Simulation summary

| Crystal | Symmetry | Theory | Remark | Magnetization M [μB per atom] | experiment |
|---|---|---|---|---|---|
| Na2MgC4 | P42/nmc | DFT (PBEsol) | - | 0.0 | - |
| TiMnCo | Imma | DFT (PBE) | - | 0.0 | - |
| KOH | Cmc21 | r2SCAN+rVV10 | - | 0.0 | - |
| Ca4InBr2Cl | Cmmm | r2SCAN+rVV10 | - | 0.0 | - |
| CaLuRu2B4 | P21/m | DFT (r2SCAN) | - | 0.0 | - |
| CsAuICl2 | I4/mmm | r2SCAN+rVV10 | - | 0.0 | - |
| KMg4Sb3 | R-3m | r2SCAN+rVV10 | - | 0.0 | - |
| NiHf2Te2 | P63/mmc | r2SCAN+rVV10 | - | 0.2 | - |
| BaCu2Si2 | I4/mmm | DFT (r2SCAN) | - | 0.0 | - |
| LiMn2SnN | P4/mmm | DFT (r2SCAN) | - | 0.0 | - |
| LaIr2Sn2 | P4/nmm | DFT (r2SCAN) | - | 0.0 | - |
| VReCl6 | P-31c | r2SCAN+U+rVV10 | - | 0.0 | - |
| Cs2KTlBr6 | Fm-3m | r2SCAN+rVV10 | - | 0.0 | - |
| Si2N2H3Cl13 | P1 | r2SCAN+D4 | - | 0.0 | - |
| LiY3Mg3Al2 | P-62m | DFT (PBE) | - | 0.0 | - |
| CdFeF4 | I41/amd | r2SCAN+U | - | 0.0 | - |
| Fe2CoGe | F-43m | DFT (r2SCAN) | - | 1.5 | saturation moment per atom = 1.25 μB (polycrystal, 5 K, SQUID magnetometry at 5 T) |
| RaBa3Nb2O9 | P321 | DFT (PBEsol) | - | 0.0 | - |
| Mn3Bi2Sb | P63/mmc | DFT (r2SCAN) | - | 2.0 | - |
| Li7TmPt2 | P6/mmm | DFT (r2SCAN) | 4f moments left out | 0.0 | - |
| Rb2LiCuO2 | I4/mmm | DFT (r2SCAN) | - | 0.0 | - |
| Hf3Ni2Ru3B2 | P2/m | DFT (r2SCAN) | - | 0.0 | - |
| Cs3Ta2Te6 | C222 | DFT (r2SCAN) | - | 0.0 | - |
| Tl2BaCl4 | P4/mmm | r2SCAN+rVV10 | - | 0.0 | - |